Computed values

According to DFT-PBEsol, delafossite LaCuO2 [R-3m] has a volume per atom of 17.7 Å^3/atom. When it is measured, the volume is 18.10 Å³/atom (diffraction).